Simulation summary

We ran r2SCAN on tetragonal Dy₂MgSi₂ (P4/mbm) and found that its mean atomic volume is 21.6 A^3/atom. Measurements on it find a volume of 21.36 Å³/atom (diffraction). When monoclinic Pr₃Mg₇In₄ (C2/m) is calculated with r2SCAN+rVV10, the mean atomic volume is 25.5 A^3/atom. When cubic strontium manganite is calculated with r2SCAN+U, the mean atomic volume is 11.0 A^3/atom. Measurements on SrMnO3 (P63/mmc) find a volume of 11.64 Å³/atom (diffraction). When triclinic KLi₃TiO₄ (P1̄) is calculated with r2SCAN, the mean atomic volume is 11.7 A^3/atom. We ran r2SCAN+rVV10 on orthorhombic BaNd₂S₄ (Pnma) and found that its mean atomic volume is 26.8 A^3/atom. When monoclinic bismuth titanate is calculated with r2SCANh, the mean atomic volume is 12.8 A^3/atom. As measured, Bi4Ti3O12 (Fmmm) has a volume of 12.97 Å³/atom (diffraction). We ran r2SCANh on Cu8SiS6 (Pmn21) and found that its mean atomic volume is 15.5 A^3/atom. When monoclinic Sn₄TeSe₃ (Pm) is calculated with HSE06+D3, the mean atomic volume is 26.6 A^3/atom. When C15 ScIr2 (Fd-3m) is calculated with r2SCAN, the mean atomic volume is 16.6 A^3/atom. Experiment gives it a volume of 16.53 Å³/atom (diffraction). We ran r2SCAN+rVV10 on Ta2Ge (I4/mcm) and found that its mean atomic volume is 16.6 A^3/atom. When monoclinic LaTa₂O₆ (C2/m) is calculated with r2SCAN, the mean atomic volume is 14.2 A^3/atom. We ran r2SCAN on natrotantite (Na₂Ta₄O₁₁) and found that its mean atomic volume is 12.0 A^3/atom. Experiment gives it a volume of 11.92 Å³/atom (293 K, diffraction). We ran r2SCAN on TlThF5 (P21/c) and found that its mean atomic volume is 16.5 A^3/atom. We ran r2SCAN+rVV10 on monoclinic Ho₃GaTe₂ (C2/m) and found that its mean atomic volume is 27.4 A^3/atom. We ran r2SCAN on RaZr2O5 (C2/m) and found that its mean atomic volume is 15.5 A^3/atom. When wolframite InTaO4 (P2/c) is calculated with HSE06, the mean atomic volume is 12.1 A^3/atom. As measured, it has a volume of 11.98 Å³/atom (diffraction). When orthorhombic Sc₄GaTe (Pnma) is calculated with r2SCAN, the mean atomic volume is 22.3 A^3/atom. We ran r2SCAN on ScZrPt6 (P4/mmm) and found that its mean atomic volume is 16.0 A^3/atom. When Cs2HgSiTe4 (I-42m) is calculated with r2SCANh, the mean atomic volume is 39.1 A^3/atom. We ran r2SCAN+D3 on trigonal ZrVCl₆ (P3̄1c) and found that its mean atomic volume is 24.5 A^3/atom. When rhombohedral ErSiO (R3̄m) is calculated with r2SCAN+rVV10, the mean atomic volume is 16.5 A^3/atom. When rhombohedral Zr₂Sb₃ (R3̄) is calculated with r2SCAN, the mean atomic volume is 28.5 A^3/atom. When hexagonal LaPt₆B₂ (P6/mmm) is calculated with r2SCAN, the mean atomic volume is 16.9 A^3/atom. We ran r2SCAN+rVV10 on orthorhombic Hg₂ZnTe₃ (Imm2) and found that its mean atomic volume is 32.3 A^3/atom. We ran HSE06+D3 on rhombohedral Sr₃ZnPtO₆ (R3̄c) and found that its mean atomic volume is 13.1 A^3/atom. Experimentally, Sr3ZnPtO6 (R-3c) has a volume of 13.65 Å³/atom (293 K, diffraction). We ran r2SCAN on rhombohedral Ce₆NbO₁₂ (R3̄) and found that its mean atomic volume is 15.2 A^3/atom. We ran r2SCAN on orthorhombic Zr₂TiN₃ (Immm) and found that its mean atomic volume is 11.3 A^3/atom. We ran r2SCAN+rVV10 on tetradymite-type Hf₂PTe₂ and found that its mean atomic volume is 24.7 A^3/atom. We ran r2SCAN on monoclinic BiTeSe (C2/m) and found that its mean atomic volume is 34.4 A^3/atom. We ran r2SCAN on orthorhombic Rb₃Tl₃Bi₂ (Cmcm) and found that its mean atomic volume is 41.3 A^3/atom. We ran r2SCAN on monoclinic K₂Ba₂O₃ (C2/m) and found that its mean atomic volume is 24.3 A^3/atom. When Y6IrSe5 (C2/m) is calculated with r2SCAN, the mean atomic volume is 24.7 A^3/atom.